Simulation summary

Si (space group C2/m), +1.2% uniaxial strain along [100]
functional: Tersoff (force field)
remark: without LO-TO splitting
highest optical phonon frequency at Γ: 612 cm^-1
measured: unstrained Si (diamond, Fd-3m): highest zone-centre phonon = 519.5 cm⁻¹ (Raman)

ordered Sr₀.₅Ba₀.₅HfO₃ (space group P4/mmm)
functional: DFT (PBE)
theoretical direct band gap: 3.910 eV

Au₇Cu₃ intermetallic (space group C2)
functional: SevenNet-l3i5 (machine-learned potential)
volume: 16.5 Å³/atom

ordered Cd₀.₇₅Zn₀.₂₅Te (space group Cmmm)
functional: r2SCAN meta-GGA
theoretical band gap: 0.00 eV

ordered Hf₀.₅Zr₀.₅O₂ (space group P2₁), ε_biax = -0.8% in the (100) plane
functional: PET-OMAD-S (machine-learned potential)
volume: 11.3 Å³/atom

Zr₂NbAl₉ intermetallic (space group C2/m), using the Ti₂NbAl₉ cell parameters
functional: DFT (PBEsol)
theoretical band gap: 0.00 eV

InGaAlP3 (space group Cm), +1.6% biaxial strain in the (100) plane
functional: PBE0@PBE
theoretical band gap: 2.85 eV

HfVO₄ (hafnium vanadium oxide) (space group P2₁)
functional: DFT-LDA
remark: doubtful
magnetization M: 0.17 Bohr magnetons per atom

YAlN₂ (yttrium aluminum nitride) (space group R3̄m)
functional: DFT (PBEsol)
average electron effective mass: 0.31 m_e

2H-SiC (space group P63mc), at 12 GPa, started as wurtzite
functional: PW91
remark: doubtful: it includes the strain energy of another functional's geometry
ΔH with respect to P63mc (form 1): 4.07 meV per atom

Cu2InAlO4 (space group P-3m1), -1.5% uniaxial strain along [0001]
functional: r2SCAN+D3(BJ)
theoretical band gap: 0.97 eV

Mg4GeSiO8 (space group P3m1), +1.6% uniaxial strain along [0001], other dimensions held
functional: r2SCAN meta-GGA
remark: doubtful: the differences between the cells may be largely numerical noise or rounding
average electron effective mass: 0.43 m_e

InAlSb2 (space group Cm), +2% uniaxial strain along [001], other dimensions held
functional: DFT (PBE)
directionally averaged hole effective mass (harmonic mean): 0.080 m_e

ordered Ge₁.₅Si₁.₅N₄ (space group Imm2), +2.25% strain along [100], no Poisson relaxation
functional: PBE+D3(BJ)
theoretical direct band gap: 1.895 eV

ordered GaSe₀.₅S₀.₅ (space group R3m)
functional: MACE-MPA-0+D3(BJ) (machine-learned potential)
heat of formation: -0.66 eV per atom

Fe₂Co₂Pd₃Ni intermetallic (space group P2/m), ε_biax = +1.6% in the (001) plane
functional: r2SCAN meta-GGA
density of states within about 0.2 eV of the Fermi energy: 0.667 states/eV per atom
spin polarization ratio near the Fermi energy: -61.62 %
largest single-site spin moment (m_max): 3.244 μ_B

WVSi (tungsten vanadium silicide) (space group I4mm)
functional: revPBE
remark: doubtful: it includes the strain energy of another functional's geometry
heat of formation: -0.19 eV per atom

MoSSe (space group P6̄m2), pressure: 2 GPa
functional: B3LYP
theoretical band gap: 1.51 eV
measured: MoSSe (P3m1): optical gap = 1.78 eV (film, 1 layer, 0 K, photoluminescence of the neutral exciton)

orthorhombic TaNi₃, under uniaxial strain of -3.6% in the [010] direction
functional: DFT (PBE)
volume: 12.2 Å³/atom
measured: unstrained TaNi3 (Pmmn): volume = 12.34 Å³/atom (diffraction)

C (space group Fd3̄m), ε_biax = -1% in the (001) plane
functional: MACE-MPA-0 (machine-learned potential)
strain energy E_s: 3.033 meV per atom
average in-plane stress (σ_xx + σ_yy)/2 (tensile > 0): -8.682 GPa

ordered Hf₀.₈Zr₀.₂S₀.₄Se₁.₆ (space group P3̄m1)
functional: HSE06@PBE
theoretical band gap: 1.01 eV

InGaSe2, sheet
functional: revTPSS
remark: doubtful
electron affinity (EA): 4.22 eV

ordered GaSe₀.₇₅S₀.₂₅ (space group P3m1), under uniaxial strain of +1% in the [11̄00] direction
functional: PET-OMat-S+D3(BJ) (machine-learned potential)
volume: 23.8 Å³/atom

ordered WSe₁.₇₅S₀.₂₅, 2D form
functional: PBE0@PBE
remark: doubtful
electron affinity (EA): 2.82 eV

ScTiSO₆ (space group P312)
functional: MACE-MPA-0 (machine-learned potential)
heat of formation: -2.28 eV per atom

GeSi15 (space group Amm2)
functional: mBJ
theoretical direct band gap: 1.377 eV

trigonal Se, ε_biax = -1.2% in the (0001) plane
functional: r2SCAN+rVV10
strain energy E_s: 0.532 meV per atom
average in-plane stress (σ_xx + σ_yy)/2 (tensile > 0): -0.277 GPa

Mg₂AgCd intermetallic (space group Fm3̄m), pressure: 2 GPa
functional: WC
remark: without LO-TO splitting
highest optical phonon frequency at Γ: 255 cm^-1

MnTe (manganese telluride) (space group P6₃/mmc), ε_biax = +1% in the (112̄0) plane
functional: DFT (PBEsol)
cell length a: 3.995 angstrom
c: 6.251 angstrom
mass per unit volume: 7.075 g/cc
average nearest-neighbor distance: 2.773 angstrom
shortest center-to-vertex distance in the Mn coordination polyhedron: 2.773 angstrom
maximum first-shell bond length around manganese: 3.126 angstrom
measured: unstrained MnTe (NiAs type, P63/mmc): a = 4.132, c = 6.712 Å; unstrained MnTe (hexagonal, P63/mmc): density = 6 g/cm³ (298 K)

ordered W₀.₂₅Mo₀.₇₅N (space group P3̄m1), ε_biax = +3% in the (0001) plane
functional: PET-OMat-S (machine-learned potential)
volume: 10.6 Å³/atom

LiInO₂ (lithium indium oxide) (space group P6₃/mmc)
functional: MACE-MPA-0 (machine-learned potential)
energy relative to the P4/mmm phase: -305.7 meV per atom

InAl₅P₆ (indium aluminum phosphide) (space group Cm)
functional: r2SCAN meta-GGA
remark: doubtful
average electron effective mass: 0.33 m_e